First-principles data

monoclinic OsRuP4 (space group P2/m, #10)
functional: r2SCAN
hole mass (harmonic mean over directions): 0.379 m_e

AlBN2 (space group Pmn21), at 12 GPa
functional: LAK
volume: 8 Å³/atom

monoclinic ScHfZr3 (space group Cm, #8), (001) in-plane biaxial strain of +2.4%
functional: vdW-DF2
density of states within about 0.2 eV of the Fermi level: 1.677 states/eV per atom
energy relative to the unstrained cell: 9.972 meV/atom
mean in-plane stress, positive in tension: 2.679 GPa

cubic MgHfIrAl (space group F-43m, #216)
functional: r2SCAN
mean electron effective mass: 1.25 m_e

orthorhombic CaZnSi (space group Imma, #74)
functional: HSE06
calculated band gap: 0.0 eV

orthorhombic SrN6 (space group Fddd, #70)
functional: AM05
lowest optical phonon at the zone centre (negative if imaginary): 54.58 cm⁻¹

orthorhombic Al3InAsBi3 (space group Pmm2, #25)
functional: r2SCAN
mean distance from In to its 4 nearest neighbours: 2.789 Å

rhombohedral CdTl4P4S (space group R3m, #160), at 1.5 GPa
functional: optB86b-vdW
calculated band gap: 0.0 eV

orthorhombic LuY2N3 (space group Imm2, #44)
functional: PBEsol
bulk modulus: 123 GPa

hexagonal NaNbS2 (space group P-6m2, #187)
functional: SCAN
calculated band gap: 0.7 eV

kesterite Cu2ZnSnSe4 (space group I-4), -0.5% biaxial strain in the (100) plane
functional: HSE06
volume: 23 Å³/atom
lab value: unstrained Cu2ZnSnSe4 (I-42m): volume 22.93 Å³/atom (diffraction)

CaCd3F4Cl4 (space group Pm)
functional: rVV10
volume: 20 Å³/atom

In2NP (space group R3m)
functional: LDA
volume: 20 Å³/atom

trigonal ordered Sn0.25Ge1.75C (space group P3m1, #156), +1% strain applied along the [11-20] axis
functional: r2SCAN
lowest optical phonon at the zone centre (negative if imaginary): 46.50 cm⁻¹

orthorhombic ordered HgSe0.25Te0.75 (space group Pmm2, #25)
functional: PBEsol
bulk modulus: 44 GPa

ScGaSb2S6 (space group Pm)
functional: r2SCAN
remark: doubtful: it relaxed to a cell whose proportions differ from the given one's by over 8%
hole mass (harmonic mean over directions): 0.838 m_e
shear modulus (Hill average): 12.54 GPa
Young's modulus (Hill average): 31.43 GPa
Poisson's ratio (Hill average): 0.253
longitudinal speed of sound in a polycrystal: 3.291 km/s

CdZnSi2Sb3P (space group P1)
functional: HSE06
density: 4.949 g/cm³
mean distance to the nearest neighbour: 2.446 Å
lattice constant a: 6.001 Å
lattice constant b: 6.078 Å
lattice constant c: 7.137 Å
mean distance from P to its 4 nearest neighbours: 2.390 Å

rhombohedral cadmium metastannate (space group R3c, #161)
functional: PBEsol
hole mass (harmonic mean over directions): 2.068 m_e
shear modulus (Hill average): 72.10 GPa
Young's modulus (Hill average): 188.6 GPa
elastic constant C11: 297.4 GPa
elastic constant C12: 144.5 GPa

trigonal lithium iodide (space group P-3m1, #164)
functional: rVV10
volume: 32 Å³/atom
lab value: LiI (Fm-3m): volume 27.00 Å³/atom (diffraction)

monoclinic ordered Ga0.25Al0.75P0.25Sb0.75 (space group Pm, #6)
functional: TASK
mean electron effective mass: 0.27 m_e

wurtzite InN (space group P63mc), -2.4% uniaxial strain along [11-20], other dimensions held
functional: AM05
energy relative to the unstrained cell: 5.957 meV/atom
uniaxial stress, positive in tension: -5.160 GPa

orthorhombic CoPtSi2 (space group Pmn21, #31)
functional: r2SCAN
density of states within about 0.2 eV of the Fermi level: 0.166 states/eV per atom

rhombohedral BaAgIn2 (space group R3m, #160)
functional: optB88-vdW
volume: 31 Å³/atom

rhombohedral ordered Cd0.25Zn0.75Se (space group R3m, #160), ε_biax = +2.4% in the (11-20) plane, all other strains zero
functional: r2SCAN
calculated smallest direct gap: 1.141 eV
lab value: Cd0.25Zn0.75Se (alloy, F-43m): band gap 2.46 eV (film, 15 K, photoluminescence)

tetragonal CaPdAlSi2 (space group I-4m2, #119), (100) in-plane biaxial strain of +1.2%
functional: LDA
calculated band gap: 0.0 eV

tetragonal Y4Rh4PbSi3 (space group I4mm, #107)
functional: r2SCAN
lowest optical phonon at the zone centre (negative if imaginary): 76.80 cm⁻¹

tetragonal SrLa2AlO (space group P4/mmm, #123)
functional: MACE-MPA-0 (machine-learned potential)
remark: without LO-TO splitting
highest zone-center phonon frequency: 260 cm-1

rhombohedral zirconium ditelluride (space group R-3m, #166), at 1.5 GPa
functional: r²SCAN+D3(BJ)
remark: without LO-TO splitting
highest zone-center phonon frequency: 222 cm-1

Sc2HfO5 (space group C2/c), on the lattice of Lu2HfO5
functional: HSE06
calculated smallest direct gap: 5.753 eV

Mg3Y2Sc (space group P4/mmm)
functional: mBEEF
volume: 26 Å³/atom

cubic ordered Sn0.5Ge2.5N4 (space group F-43m, #216), (001) in-plane biaxial strain of +0.8%
functional: WC
calculated band gap: 1.6 eV

orthorhombic Pd5PtAg2 (space group Immm, #71)
functional: r²SCAN+D3(BJ)-ATM
density of states within about 0.4 eV of the Fermi level: 0.958 states/eV per atom
energy of mixing from Pd3Ag and Pt3Ag in the Cmmm structure: -18.11 meV/atom